Computed values

SeZr in P4/nmm by DFT-r2SCAN -> mean atomic volume 21 Å³/atom
Ga2GeS in I-42d by DFT-PBEsol -> mean atomic volume 22 Å³/atom
In5AlP4Sb2 in P3m1, +0.75% uniaxial strain along [1-100] by DFT-r2SCAN -> mean atomic volume 28 Å³/atom
CdRh10Zn in I4/mmm by DFT-HSE06 -> mean atomic volume 14 Å³/atom
Ni2SbSn in P-6m2 by DFT-PBEsol -> mean atomic volume 17 Å³/atom
W2TaMo3 in P4mm by DFT-PBEsol -> mean atomic volume 16 Å³/atom
chalcopyrite CuAlS2 in I-42d, +2% uniaxial strain along [001] by DFT-PBEsol -> mean atomic volume 18 Å³/atom [measured: unstrained CuAlS2 (I-42d): volume 18.38 Å³/atom (diffraction)]
HgMgSe4Zn2 in I-42m by MS0 -> mean atomic volume 25 Å³/atom
Cd2HgMg3Se6 in P3m1 by DFT-r2SCAN -> mean atomic volume 28 Å³/atom
SSe3Zr2 in P-3m1 by BEEF-vdW -> mean atomic volume 27 Å³/atom
PdTa3 in Pm-3n by DFT-r2SCAN -> mean atomic volume 17 Å³/atom
Cd2S3Se3Zn4 in P3m1, biaxially strained by +1% in the (10-10) plane by DFT-HSE06 -> mean atomic volume 24 Å³/atom
VAu3 in I4/mmm by r²SCAN+rVV10 (remark: not the ground state) -> mean atomic volume 17 Å³/atom
IrNb6Pt in Pm-3 by DFT-HSE06 -> mean atomic volume 17 Å³/atom
In4Al2N3P3 in C222 by DFT-PBEsol -> mean atomic volume 18 Å³/atom
γ-tungsten(VI) oxide by DFT-PBEsol -> mean atomic volume 14 Å³/atom [measured: volume 13.22 Å³/atom (diffraction)]